L21 Co2TiGa
functional: revPBE
atomic volume: 13 Å^3/atom
experimental value: volume = 12.50 Å³/atom (diffraction)

KI (potassium iodide) (Fm-3m, No. 225)
functional: vdW-DF-cx
frequency of the q = 0 transverse optical mode: 101 cm⁻¹
experimental value: zone-centre TO phonon = 103 cm⁻¹ (far-infrared spectroscopy)

Na3AlF6 (P21/c)
functional: r2SCAN+D3
high-frequency dielectric constant ε∞: 1.84

BaZnP2O7 (barium zinc pyrophosphate) (P-1, No. 2)
functional: PBE0
high-frequency dielectric constant ε∞: 2.71

B2 HoRh
functional: BEEF-vdW
a-axis lattice constant: 3.422 angstrom
experimental value: a = 3.388 Å

D024 HfPd3 (P6_3/mmc, No. 194)
functional: HSE06+D3
a-axis lattice constant: 5.536 angstrom
c-axis lattice parameter: 9.087 angstrom
experimental value: a = 5.595, c = 9.192 Å (DO24)

olivine lithium iron phosphate
functional: vdW-DF3-opt2
spin moment per Fe atom: 3.28 μ_B
experimental value: ordered moment = 4.09 μB (olivine, orthorhombic, for Fe, quoted from earlier work)

Mn5Si3O12 (Ia-3d, No. 230)
functional: SCAN
spin moment per Mn atom: 4.37 μ_B

bismuthinite (bismuth sulfide) (Pnma, No. 62)
functional: BEEF-vdW
calculated E_gap: 1.5 eV
experimental value: band gap = 1.3 eV (orthorhombic)

Sr2SnS3F2 (Pnma, No. 62)
functional: r2SCAN+D4
calculated minimum direct energy gap: 2.53 eV

rhombohedral antimony
functional: rVV10
B0: 35 GPa
experimental value: bulk modulus = 38.3 GPa (measurement temperature between 1 and 300 K)

Eu2ZnGe2OS6 (P-421m)
functional: DFT-PBE
a-axis lattice constant: 9.438 angstrom
c-axis lattice parameter: 6.170 angstrom
experimental value: a = 9.397, c = 6.159 Å (powder XRD)